{"compound": "layered CoLiO₂", "space_group": "R-3m, no. 166", "system": "+3% biaxial strain in the (0001) plane", "method": "PBE", "remark": "doubtful", "direction-averaged optical dielectric constant": 9.107, "long-wavelength refractive index n∞ averaged over polarisation directions": 3.018}
{"compound": "ordered MoS₀.₂₅Se₁.₇₅", "space_group": "P3m1, no. 156", "system": "-2% biaxial strain in the (0001) plane", "method": "rev-vdW-DF2", "average volume per atom [Å³ per atom]": 19.5}
{"compound": "monoclinic HfO₂", "space_group": "P2₁/c, no. 14", "system": "+3% biaxial strain in the (001) plane", "method": "HSE06@PBE", "computed smallest direct gap [eV]": 5.837, "lab value": "unstrained HfO2 (monoclinic, P21/c): smallest direct gap 5.61 eV (powder, 300 K, diffuse reflectance)"}
{"compound": "As₂SiMoO₈", "space_group": "Pm, no. 6", "method": "WC", "computed bandgap energy [eV]": 1.45}
{"compound": "Zr4C3N", "space_group": "R-3m", "method": "LAK", "electronic DOS in a window of about ±0.2 eV centered on the Fermi energy [states/eV per atom]": 0.144}
{"compound": "InScGeO", "space_group": "R-3m, no. 166", "method": "LDA", "computed bandgap energy [eV]": 0.00}
{"compound": "GaAs", "system": "+1% uniaxial strain along [110]", "method": "RPBE", "lowest optical phonon frequency at Γ (imaginary shown as negative) [cm-1]": 246.1}
{"compound": "Rb3CoNi2F9", "space_group": "P63/mmc", "method": "r²SCAN", "max. atomic spin moment ms [μB]": 2.730}
{"compound": "HfSnO4", "space_group": "Cmmm", "system": "+2% uniaxial strain along [100]", "method": "GW (G0W0@PBE)", "computed smallest direct gap [eV]": 3.528}
{"compound": "WMoSe4", "space_group": "P-6m2", "system": "+1.6% biaxial strain in the (0001) plane", "method": "GFN1-xTB (tight binding)", "average volume per atom [Å³ per atom]": 19.9}
{"compound": "LiMnO2", "space_group": "Pmmn", "system": "+1.5% biaxial strain in the (010) plane", "method": "PBEsol", "max. atomic spin moment ms [μB]": 3.390, "strain energy [meV per atom]": 3.164, "average in-plane stress (σxx + σyy)/2 (tensile > 0) [GPa]": 3.947, "lab value": "LiMnO2 (Pmmn): ordered moment 3.69 μB (for Mn, at 11 K, by neutron diffraction, on a powder)"}
{"compound": "BiTeCl", "system": "sheet, +0.8% uniaxial strain along a shortest lattice vector", "method": "PBE+D3", "lowest optical phonon frequency at Γ (imaginary shown as negative) [cm-1]": 95.88}
{"compound": "rutile SnO2", "space_group": "P42/mnm", "system": "-3% uniaxial strain along [001]", "method": "PBEsol", "mean lateral strain ε_lat [%]": 1.121}
{"compound": "TiO₂", "space_group": "P3₁21, no. 152", "system": "+1.5% uniaxial strain along [0001]", "method": "Buckingham (force field)", "average volume per atom [Å³ per atom]": 21.4, "lab value": "unstrained TiO2 (P42/mnm): volume 10.38 Å³/atom (diffraction)"}
{"compound": "CdSnBr6", "system": "sheet", "method": "LDA+U", "remark": "doubtful", "effective mass of electrons [m_e]": 1.03}
{"compound": "WTaSSe₃", "space_group": "P3m1, no. 156", "method": "vdW-DF-cx", "computed bandgap energy [eV]": 0.00}
{"compound": "Sn₂CGe", "space_group": "P-4m2, no. 115", "system": "at 4 GPa", "method": "PET-OMat-S (machine-learned potential)", "lowest optical phonon frequency at Γ (imaginary shown as negative) [cm-1]": 71.97}
{"compound": "Hf₄CN", "space_group": "I-4m2, no. 119", "system": "-1.5% biaxial strain in the (001) plane", "method": "PBE", "electronic DOS in a window of about ±0.2 eV centered on the Fermi energy [states/eV per atom]": 0.360}
{"compound": "Sc₂Ge₃S₆", "space_group": "R3m, no. 160", "method": "rev-vdW-DF2", "calculated density [g/cm3]": 3.590, "average nearest-neighbor distance ⟨dNN⟩ [Å]": 2.497, "lattice parameter along the a axis [Å]": 3.638, "lattice constant c [Å]": 60.54, "mean first-shell distance at the S site [Å]": 2.534}
{"compound": "InGaP2", "space_group": "P3m1", "system": "P3m1 order with 38% unlike pairs", "method": "PBE+D3", "remark": "doubtful: it includes the strain energy of another functional's geometry", "energy difference ΔE with respect to the P3m1 arrangement having 25% dissimilar-atom pairs [meV per atom]": -11.18}
{"compound": "TiSc₂SrO₆", "space_group": "P4/mmm, no. 123", "method": "MACE-MPA-0 (machine-learned potential)", "enthalpy of formation [eV/atom]": -2.69}
{"compound": "beta-Cu2P2O7", "space_group": "C2/m", "method": "PBEsol", "magnetization M [μ_B/atom]": 0.16}
{"compound": "Nb", "space_group": "Im-3m", "method": "PBEsol", "average volume per atom [Å³ per atom]": 17.4, "lab value": "volume 18.07 Å³/atom (diffraction)"}
{"compound": "B₂NP", "space_group": "P-6m2, no. 187", "system": "at 1 GPa", "method": "GFN1-xTB (tight binding)", "lowest optical phonon frequency at Γ (imaginary shown as negative) [cm-1]": -478.2}